Simulation summary

formula & space group & case & theory & remark & volume [Å³ per atom] & experiment \\
\hline
Al3Ga3P2As4 & P-4m2 & 1 + 1 superlattice & MACE-MPA-0 (machine-learned potential) & - & 22.6 & - \\
CdCuInMn & P4mm, no. 99 & - & PBEsol & - & 16.2 & - \\
CrFeTe2 & Pmmn & 2 + 2 superlattice & SevenNet-l3i5 (machine-learned potential) & - & 21.3 & - \\
Al$_2$As$_2$InP & P3m1, no. 156 & - & r2SCAN & - & 23.8 & - \\
As$_4$CoCu & P$\bar{1}$, no. 2 & - & LDA & - & 16.6 & - \\
MoSe$_4$Ti & P$\bar{6}$m2, no. 187 & - & GFN1-xTB (tight binding) & doubtful: it relaxed to a cell whose proportions differ from the given one's by over 8% & 19.8 & - \\
HfSSe & P6$_3$mc, no. 186 & - & LDA & - & 21.8 & - \\
GeN$_2$OSi & Cm, no. 8 & superlattice period 1 + 1 & LDA & - & 12.6 & - \\
GeSi$_7$Ta$_2$W$_2$ & Imm2, no. 44 & superlattice period 1 + 1 & r2SCAN & - & 14.1 & - \\
In2Ga2Sb3As & Pm & 2 + 2 superlattice & MACE-MPA-0+D3(BJ) (machine-learned potential) & - & 30.2 & - \\
AgAuO & Cmme & - & AM05 & doubtful: it relaxed to a cell whose proportions differ from the given one's by over 8% & 16.9 & - \\
ScInGaAlO6 & R3 & 2 + 2 superlattice & SevenNet-0 (machine-learned potential) & - & 10.8 & - \\
Ni4SiGe3 & Pm & - & PBE & - & 13.3 & - \\
AlSb & F-43m & - & PBE & - & 30.3 & volume 28.86 Å³/atom (diffraction) \\
LiB & P63/mmc & - & PBEsol & - & 10.7 & - \\
B$_4$CoFe$_2$Ni & Pmm2, no. 25 & superlattice period 1 + 1 & PET-OMat-S (machine-learned potential) & - & 7.9 & - \\
Ge$_2$NiPd & Pmn2$_1$, no. 31 & - & LDA & - & 14.3 & - \\
La$_2$O$_2$Sb & I4/mmm, no. 139 & - & r2SCAN & - & 23.0 & - \\
CuPt-ordered GaInSb$_2$ & - & - & r2SCAN & - & 32.1 & - \\
LiNaO$_6$Ti$_4$ & P$\bar{3}$m1, no. 164 & superlattice period 1 + 1 & PBE & - & 10.0 & - \\
MoSSeTe$_2$V & P3m1, no. 156 & superlattice period 1 + 1 & PBE+D3(BJ) & - & 20.8 & - \\
hP12-B$_2$W & P6$_3$/mmc, no. 194 & - & PET-MAD-S 1.6 (machine-learned potential) & - & 9.1 & volume 8.91 Å³/atom (diffraction) \\
In2Ga2PAs3 & R3m & - & PBE & - & 25.9 & - \\
BiNa$_6$P & P$\bar{6}$m2, no. 187 & superlattice period 3 + 3 & PBEsol & - & 26.8 & - \\